compound	symmetry	case	theory	remark	result	expt.
TiTaZn2	P4/mmm, no. 123	-	HSE06 hybrid DFT	-	theoretical band gap 0.00 eV	-
ε-Bi2O3	Pccn, no. 56	(100)-plane biaxial strain: -3%	DFT-LDA	-	energy relative to the unstrained cell 9.418 meV/atom; mean in-plane stress, positive in tension -3.022 GPa	-
Hf3CuAl3Si2	P-62m	-	MACE-MPA-0 (machine-learned potential)	-	lowest optical phonon at the zone centre (negative if imaginary) 87.53 cm⁻¹	-
Y2ZnGeO6	R-3	-	GGA-PBEsol	-	shear modulus (Hill average) 47.97 GPa; Young's modulus (Hill average) 129.4 GPa; elastic constant C11 272.3 GPa; elastic constant C12 154.3 GPa; elastic constant C13 65.86 GPa	-
orthorhombic CuGeO3	Pmma	-	HSE03	not the ground state	magnetic moment 0.20 μB/atom	-
Al2Se3	Cc, no. 9	-	HSE06 hybrid DFT	-	volume 25.5 Å³/atom	volume 24.63 Å³/atom (diffraction)
Ca4ZnSe5	R-3m, no. 166	-	MACE-MPA-0 (machine-learned potential)	-	bulk modulus 50 GPa	-
Ta2Nb2C3	R3m, no. 160	-	HSE06 hybrid DFT	-	volume 12.2 Å³/atom	-
MgFeF6	R-3	+2.4% biaxial strain in the (0001) plane	OFR2	-	magnetic moment 0.50 μB/atom	-
stannite Cu2CdSiTe4	I-42m	-	GGA-PBEsol	-	elastic constant C33 72.73 GPa; elastic constant C44 31.12 GPa; Poisson's ratio (Hill average) 0.321; longitudinal speed of sound in a polycrystal 3.825 km/s; transverse speed of sound in a polycrystal 1.966 km/s; elastic Debye temperature 217.6 K	-
awaruite (Ni3Fe)	-	-	HSE06 hybrid DFT	-	volume 11.3 Å³/atom	volume 11.14 Å³/atom (diffraction)
MgZnSeS	P1, no. 1	(001)-plane biaxial strain: +1.2%	HSE06 hybrid DFT	-	theoretical band gap 2.91 eV	-